compound & space group & case & method & remark & result & measured \\
\hline
orthorhombic SrCaSn & Pnma, No. 62 & - & strained cells' levels (r2SCAN, without spin-orbit coupling) & - & electron deformation potential 2.5 eV & - \\
monoclinic HfW₂O₈ & C2/c, No. 15 & - & BSE on r2SCAN & - & O K-edge XLD 2.01 Mb; Bethe-Salpeter exciton binding energy E_b of the first O 1s absorption peak 1.4 eV & - \\
monoclinic Ag₅Al₆ & C2/m, No. 12 & - & DFT-r2SCAN & - & heat of formation 0.01 eV atom⁻¹ & - \\
triclinic ZnHPO₄·H₂O & P-1, No. 2 & (001) slab & r2SCAN+rVV10 & - & surface formation energy 0.37 J/m^2 & - \\
cubic Sm₃Au₃Bi₄ & I-43d, No. 220 & (310) slab & DFT-r2SCAN & 4f levels left out & IP 3.87 eV & - \\
monoclinic CuP₂O₆ & C2/c, No. 15 & - & DFT-r2SCAN & - & heat of formation -1.96 eV atom⁻¹ & - \\
trigonal Sc₂ZrN₃ & P-3m1, No. 164 & - & DFT-r2SCAN & - & calculated density 5.33 g/cm3; decomposition energy ΔE_d (compound minus competing phases) 11 meV/atom; atomization energy per atom 6.82 eV atom⁻¹; total density of states (TDOS) at E_F 0.16 per eV per atom & - \\
scheelite-type ThGeO₄ & - & - & r2SCAN+rVV10 & - & heat of formation -3.08 eV atom⁻¹ & - \\
CrB-type HfAl & Cmcm, No. 63 & - & DFT-r2SCAN & - & spectral width of the hyperbolic region 0.00 eV; CIELAB chroma 2; L* value 75; a* value 0.00; b* value 2; smallest principal value of ħω_p 3.56 eV & - \\
hexagonal ordered Hf₀.₇₅Zr₀.₂₅N & P6₃/mmc, No. 194 & - & anisotropic Eliashberg theory in r2SCAN & - & superconducting transition temperature from anisotropic Eliashberg theory with the r2SCAN functional 4.3 K & - \\
K2La2Ti3O10 & I4/mmm & (001) surface & DFT-r2SCAN & - & IP 4.23 eV & - \\
cubic Sr₃Ni₄In₄ & I-43m, No. 217 & (211) slab, spin polarization neglected & DFT-r2SCAN & - & surface formation energy 0.94 J/m^2 & - \\
orthorhombic TaVO₅ & Pnma, No. 62 & - & r2SCAN+rVV10 & - & V/N 16.3 Å³ per atom & volume 16.19 Å³/atom (diffraction) \\
Sr3CrO6 & Cmc21 & - & DFT-r2SCAN & - & magnetization M 0.00 μ_B/atom & - \\
Gd3NSe3 & Pnma & - & DFT-r2SCAN & the magnetic order is undecided & magnetization M 1.00 μ_B/atom & - \\
monoclinic Ti₅O₂ & C2/m, No. 12 & start: HSE06 & G0W0 from HSE06 with spin-orbit coupling & - & energy margin of the class assignment at the G0W0 level 0.04 eV; E_inv (G0W0, negative for inverted bands) -0.10 eV & - \\
hexagonal Nb₃Se₄ & P6₃/m, No. 176 & - & DFT-r2SCAN & - & root-mean-square band velocity at E_F 2.16 10⁵ m/s; plasma frequency along the a axis 0.54 eV; Drude plasma frequency for E ∥ b 0.54 eV; plasma energy along the c direction 2.80 eV & - \\
tetragonal NaMg₄Ag₅ & P4/mmm, No. 123 & - & DFT-r2SCAN & - & bulk elastic modulus 53 GPa & - \\
KSmS2 & R-3m & - & PBEsol, with the gap widened to HSE06's & 4f levels left out & ε_∞ (scissor-corrected to the HSE06 gap) 4.5; static dielectric constant with the band gap corrected to the HSE06 value 14.7 & - \\
MgF2 & Pbcn & (111) surface & DFT-r2SCAN & - & surface formation energy 0.83 J/m^2 & - \\
cubic BaPo & Fm-3m, No. 225 & - & phonons at Γ and the response to a field (r2SCAN) & - & ε_static as supplied to AMSET 12.1; effective polar phonon frequency in energy units 14 meV & - \\
paraelectric SrBi₂Nb₂O₉ & - & - & DFT-r2SCAN & - & calculated density 7.38 g/cm3; decomposition energy ΔE_d (compound minus competing phases) 25 meV/atom; atomization energy per atom 5.67 eV atom⁻¹ & SrBi2Nb2O9 (Cmc21): density 7.275 g/cm³ (from XRD lattice parameters) \\
orthorhombic Ag₃Pb₂Cl₇ & Cmc2₁, No. 36 & (310) slab & r2SCAN+rVV10 & - & surface formation energy 0.31 J/m^2 & - \\
NbMo6 & R-3m & (10-14) surface & DFT-r2SCAN & - & surface formation energy 3.19 J/m^2 & - \\
Bi4Ge3O12 & I-43d & - & r2SCANh, of the electrons alone, at long wavelengths & - & Δn 0.000; refractive index 1.999 & refractive index 2.15 (mean index) \\
hexagonal LaPdTl & P-62m, No. 189 & - & r2SCAN, intrinsic part, bands filled at 300 K & - & SHC for spin along the spin-current direction (r2SCAN) 229 ħ/e S/cm; spin Hall conductivity σ_SH from the r2SCAN meta-GGA 138 ħ/e S/cm & - \\
orthorhombic SrMg₅Al₂ & Immm, No. 71 & (010) slab & DFT-r2SCAN & - & workfunction 3.43 eV & - \\
Sr2Sc2O5 & Cmce & - & DFT-HSE06 & - & theoretical minimum direct band gap 4.94 eV; theoretical E_g (with SOC) 4.89 eV; calculated density 5.03 g/cm3; decomposition energy ΔE_d (compound minus competing phases) 212 meV/atom & - \\
orthorhombic CeFe₂GeC & Cmcm, No. 63 & - & DFT-r2SCAN & - & V/N 14.9 Å³ per atom & - \\
Si2Te3 & P-31m & - & the Boltzmann equation for a metal (on r2SCAN's electron-phonon coupling, with PBEsol's spin-orbit correction) & - & electron λ_mfp (300 K, r2SCAN, any SOC correction applied) 5.8 nm; phonon-limited electrical resistivity at 300 K (r2SCAN, including any spin-orbit correction) 152.61 μΩ-cm; 300 K resistivity of 8-nm-wide square nanowires from r2SCAN, corrected for spin-orbit interaction where applicable 169.9 μΩ-cm; τ_Drude (300 K, r2SCAN, SOC-corrected where applicable) 6.4 fs; ratio of worst-direction to best-direction resistivity in r2SCAN, after any SOC correction 3.25; ρ_ph(300 K) along the best-conducting direction (r2SCAN, SOC-corrected where applicable) 117.39 μΩ-cm & - \\
Ni2In-type MnNiSi & - & - & DFT-r2SCAN & - & V/N 11.9 Å³ per atom & - \\
orthorhombic Ti₃PtN & Cmcm, No. 63 & (011) slab & DFT-r2SCAN & - & workfunction 3.85 eV & - \\